Computed values

Within r2SCAN, HfTaPtSe6 (P3m1) (remark: doubtful: it includes the strain energy of another functional's geometry) is found to have a heat of formation of -0.95 eV/atom.
Within PBEsol, rhombohedral SnZnPb2Te4 (R3m) is found to have a heat of formation of -0.27 eV/atom.
Within optB88-vdW, HfPd2In (Fm-3m) (remark: without LO-TO splitting) is found to have a highest-frequency Γ mode without LO–TO splitting of 155 1/cm.
tetragonal CdLiRbS2 (I-4m2) was studied in PBEsol on HSE06 bands + spin-orbit coupling, where its orientation-averaged electron mobility at 300 K equals 81.52 cm²/(V s), its ab-plane electron mobility μe at T = 300 K equals 85.22 cm²/(V s) and its electron mobility along the c axis at 300 K equals 74.14 cm²/(V s).
Within PBEsol+D3(BJ), orthorhombic Cd3STe2 (Imm2) (remark: without LO-TO splitting) is found to have a highest-frequency Γ mode without LO–TO splitting of 286 1/cm.
Within r2SCAN, trigonal rubidium hafnium chloride (Rb2HfCl6) (P-3m1) is found to have an average volume per atom of 28.9 Å³/atom.
Within PBEsol+DMFT, trigonal Co2CaO6 (P-31m) is found to have a maximum long-time d-shell magnetic moment in the paramagnetic phase of 1.372 Bohr magnetons, a largest instantaneous d-shell moment m_inst of 1.985 Bohr magnetons and a quasiparticle mass enhancement of 2.772.
Within HISS+SOC, rhombohedral ZnCs4P2 (R-3m) (+1.6% biaxial strain parallel to (0001)) is found to have a calculated VBM–CBM gap of 1.63 eV.
Within r2SCAN, orthorhombic Ge3HfO8 (Cmmm) is found to have a density of 7.163 g/cm3, a mean nearest-neighbour (NN) spacing of 1.909 Å, a cell length a of 6.326 Å, a b of 6.460 Å, a unit-cell edge length c of 5.949 Å and an average of the 6 shortest interatomic distances from the Hf site of 2.049 Å.
Within rigid-ion Morse (force field), cubic Ca6GeO8 (Fm-3m) is found to have a lowest Γ-point phonon frequency excluding acoustic modes (imaginary reported as negative) of 140.4 1/cm.
hexagonal LaAuO2 (P63/mmc) was studied in MN15-L, where its calculated direct band gap equals 1.058 eV.
Within LDA, rhombohedral AlCdSbTe (R3m) is found to have an average volume per atom of 30.4 Å³/atom.
Within PBEsol, orthorhombic Ga5Ni2La (Immm) is found to have a heat of formation of -0.57 eV/atom.
Within r2SCAN, γ-germanium(IV) nitride (remark: without LO-TO splitting) is found to have a highest-frequency Γ mode without LO–TO splitting of 853 1/cm. In the lab, it shows a highest zone-centre phonon of 854 cm⁻¹ (polycrystal, Raman).
Within MACE-MPA-0 (machine-learned potential), orthorhombic Ca2PF (Pmmn) (+2% biaxial strain parallel to (001)) (remark: without LO-TO splitting) is found to have a highest-frequency Γ mode without LO–TO splitting of 312 1/cm.
SrZn2Si2N (Fmmm) was studied in HISS, where its average volume per atom equals 17.2 Å³/atom.
orthorhombic PdMo4 (Fmmm) was studied in r2SCAN, where its DOS within ~0.2 eV of EF equals 0.651 states/eV per atom.
Within r2SCAN, rhombohedral ordered Hg0.75Cd0.25Se (R3m) (with the lattice vectors of Hg3ZnSe4) (remark: without LO-TO splitting) is found to have a highest-frequency Γ mode without LO–TO splitting of 200 1/cm.
In5Ga2As3P4 (R3m) was studied in LC-ωPBE, where its calculated VBM–CBM gap equals 5.13 eV.
Within r2SCAN, CoNi5 (Cmmm) (remark: without LO-TO splitting) is found to have a highest-frequency Γ mode without LO–TO splitting of 297 1/cm.
Within r2SCAN, orthorhombic TaRb3S2Se2 (Fmm2) (remark: without LO-TO splitting) is found to have a highest-frequency Γ mode without LO–TO splitting of 431 1/cm.
L10 AuCu (P4/mmm) (+1% uniaxial strain along [110]) was studied in r2SCAN (remark: without LO-TO splitting), where its highest-frequency Γ mode without LO–TO splitting equals 193 1/cm.
Be2ZnSe3 (Cc) (+3.6% biaxial strain in the (001) plane, other dimensions held) was studied in DD-r2SCANH, where its calculated VBM–CBM gap equals 4.03 eV.
ZnCP2 (C2/m) was studied in r2SCAN+rVV10, where its density equals 3.215 g/cm3, its mean nearest-neighbour (NN) spacing equals 1.853 Å, its cell length a equals 6.709 Å, its b equals 3.769 Å, its unit-cell edge length c equals 6.069 Å and its lattice parameter β (conventional cell) equals 110.3 degrees.
tetragonal InCu2O4 (I41/a) was studied in PBEsol, where its DOS within ~0.4 eV of EF equals 0.463 states/eV per atom, its near-EF spin polarization equals 9.24 % and its largest on-site spin moment equals 0.088 Bohr magnetons.
Within PBEsol, rhombohedral GaIrSr2 (R3m) is found to have an elastic stiffness coefficient c33 of 26.07 GPa, an elastic stiffness coefficient c44 of 4.50 GPa, an intraband plasma frequency ωp (isotropic average) of 3.241 eV, a free-carrier plasma energy in the ab plane of 3.345 eV, an intraband plasma energy for polarisation parallel to the c axis of 3.022 eV and a ρ0λ averaged over transport directions of 21.52 10⁻¹⁶ Ω m².
rhombohedral rubidium hexachlorozirconate (Rb2ZrCl6) (R-3) was studied in PET-MAD-S 1.6+D3(BJ) (machine-learned potential), where its lowest Γ-point phonon frequency excluding acoustic modes (imaginary reported as negative) equals 16.42 1/cm.
hexagonal Zn3Pt2Sc (P6/mmm) was studied in PBEsol, where its heat of formation equals -0.66 eV/atom.
Within GW (G0W0 from PBEsol), Mg2NF (I41/amd) is found to have a calculated VBM–CBM gap of 4.05 eV.
Zr6CuIn (Pm-3) was studied in PBEsol, where its Poisson's ratio (Hill) equals 0.286, its longitudinal sound velocity vl (polycrystalline) equals 4.958 km/s, its transverse acoustic velocity vT in polycrystalline form equals 2.714 km/s and its Debye characteristic temperature from elastic data equals 329.4 K.
orthorhombic GaLi2 (Cmcm) was studied in LDA, where its average volume per atom equals 14.1 Å³/atom. Experimentally, it has a volume of 15.83 Å³/atom (diffraction).
2H-CuScO2 (ε_[1-100] = -2%, uniaxial) was studied in r2SCAN, where its cell length a equals 3.172 Å, its unit-cell edge length c equals 11.40 Å, its density equals 4.641 g/cm3, its mean nearest-neighbour (NN) spacing equals 1.891 Å, its shortest O–X distance (X in the first shell) equals 1.823 Å and its maximum first-shell bond length around oxygen equals 1.823 Å. Experimentally, unstrained CuScO2 (P63/mmc) has a = 3.216, c = 11.408 Å (50 K, diffraction).